TaWCrN3 [#174] by MACE-MPA-0 (machine-learned potential) -> volume per atom 10.2 Å3/atom
HfZr2SiO8 [I-4] by DFT-PBEsol -> cell length a 4.940 Å, c 10.37 Å, D_calc 6.782 g/cm^3, ⟨dNN⟩ 1.882 Å
BSb, sheet, +3.6% biaxial strain in its plane by PBE+D3(BJ) -> computed lowest direct band-gap energy E_dir 0.400 eV
Ba2CoMoO6 [Fm-3m], at 5 GPa by SevenNet-l3i5 (machine-learned potential) -> volume per atom 13.3 Å3/atom [observed: Ba2CoMoO6 (Fm-3m) at ambient pressure: volume 13.22 Å³/atom (diffraction)]
InGa4Al3N8 [#8] by DFT-PBEsol (remark: doubtful: it includes the strain energy of another functional's geometry) -> formation energy per atom -0.97 eV atom⁻¹
Sb3AsSe3 [#160], +2.4% uniaxial strain along [1-100] by GW (G0W0 from PBE) -> computed electronic band gap 1.42 eV
MgMnAs2 [R3m] by DFT (LDA) -> DOS within ~0.2 eV of EF 0.560 states/eV per atom, Fermi-surface average of vF 3.729 10⁵ m/s, degree of spin polarisation around EF 12.80 %, maximum atom-resolved spin moment 2.414 Bohr magnetons
Zr3HfO8 [#38] by SCAN -> computed lowest direct band-gap energy E_dir 4.762 eV